First-principles data

When the neutral N vacancy (site 3 of 6) in trigonal hafnium titanium niobium nitride (Hf2TiNb3N6) (space group P3m1) (48-atom cell) is calculated with r²SCAN, the density of states within about 0.4 eV of the Fermi level is 0.348 states/eV per atom. When an In substitutional on Al in tetragonal Mg-Al compound MgAl2 (space group I4_1/amd) (under +1.5% of biaxial strain in the (001) plane, 1 in 16) is calculated with PBEsol, the density of states within about 0.4 eV of the Fermi level is 0.406 states/eV per atom. When a 2D form of rhombohedral Sb2Te3 (space group R-3m) (2 layers) is calculated with PET-OMat-S+D3(BJ) (machine-learned potential), the cleavage energy is 0.4 J/m². We ran PBEsol on the neutral N vacancy (site 3 of 8) in monoclinic GeSi2N4 (space group Pm) (28-atom cell) (remark: doubtful) and found that its net spin moment of the cell is 0.500 μB and its largest spin moment on one atom is 0.034 μB. When monoclinic ordered W0.75Mo0.25Se1.5Te0.5 (space group Pm) is calculated with r2SCAN+D3(BJ), the mean distance from Se to its 3 nearest neighbours is 2.535 Å. We ran PBEsol on triclinic yttrium indium oxide (Y5In3O12) (space group P1) (remark: doubtful) and found that its hole mass (harmonic mean over directions) is 3.438 m_e. We ran PBEsol on triclinic ordered MgSn0.25Ge0.25Si0.5N2 (space group P1) and found that its calculated band gap is 2.8 eV. When the (100) surface of α-TiO (space group C2/m) (9.7 Å film) is calculated with rev-vdW-DF2 (remark: doubtful: it includes the strain energy of another functional's geometry), the surface energy is 2.6 J/m². We ran PBEsol on a Sn substitutional on As (8-fold site) in tetragonal yttrium copper arsenide (YCuAs2) (space group P4/nmm) (1 in 16) and found that its density of states within about 0.4 eV of the Fermi level is 0.226 states/eV per atom. When the (001) surface of rock-salt ScN (space group Fm-3m) (13.6 Å film) is calculated with PBE, the calculated band gap is 0.0 eV. Experimentally, bulk ScN (rock salt, Fm-3m) has a band gap of 1.2 eV (ARPES). When monoclinic ordered In0.5Ga0.5AlSeS2 (space group Pm) is calculated with HSE06, the calculated band gap is 1.8 eV. When an Y substitutional on Al in tetragonal ordered Sc0.25Ga0.5Al0.25N (space group P-42m) (1 in 4) is calculated with rSCAN, the calculated widest gap near the Fermi level is 2.731 eV and the calculated gap between filled and empty levels is 2.731 eV. We ran PBE+D2 on a neutral Al-on-In antisite defect (site 1 of 2) in monoclinic ordered In0.4Al0.6P (space group Cm) (30-atom cell, from the pure elements) (remark: doubtful: it includes the strain energy of another functional's geometry) and found that its defect formation energy is -1.3 eV. When InGaAl4N6 (space group Cm) is calculated with PBE, the energy of mixing from GaAl2N3 and InAl2N3 in the Cm structure is 16.80 meV/atom. We ran PBEsol on monoclinic hafnium titanium molybdenum nitride (Hf2Ti3MoN6) (space group Cm) and found that its mean distance from Hf to its 6 nearest neighbours is 2.188 Å. When rhombohedral Bi2Te2Se (space group R3m) is calculated with PBE+D3(BJ), the calculated smallest direct gap is 0.369 eV. Experimentally, Bi2Te2Se (R-3m) has a band gap of 0.3 eV (n-type). When the (0001) surface of InGaO3 (space group R-3) (14.1 Å film) is calculated with PBE+D3, the electron affinity is 4.5 eV. We ran PBE on the (11-20) face of hexagonal molybdenum phosphide (MoP) (space group P-6m2) (4.9 Å film) and found that its surface energy is 2.2 J/m². When a 2D form of 3R-MoSe2 (space group R3m) (3 layers) is calculated with PBE+D3(BJ), the cleavage energy is 0.6 J/m². When monoclinic yttrium scandium nitride (YSc5N6) (space group C2/m) is calculated with PET-MAD-S 1.6 (machine-learned potential), the bulk modulus is 182 GPa. We ran BLYP on trigonal manganese titanium phosphide (MnTiP2) (space group P-3m1) and found that its density of states within about 0.4 eV of the Fermi level is 0.765 states/eV per atom, its spin polarisation near the Fermi level is -13.59 % and its largest spin moment on one atom is 2.252 μB. When the (10-10) surface of TaW2N3 (space group P-62c) (4.3 Å film) is calculated with PBE, the surface energy is 2.3 J/m². When a Ga substitutional on Sn in monoclinic SnPtS2Se2 (space group Pm) (1 in 4) is calculated with PBE+D3(BJ), the substitution energy is 0.2 eV. We ran SevenNet-l3i5 (machine-learned potential) on a Nb substitutional on Ti (site 7 of 7) in monoclinic ordered Hf0.125Ti0.875Si (space group Pm) (1 in 14) and found that its substitution energy is 0.4 eV.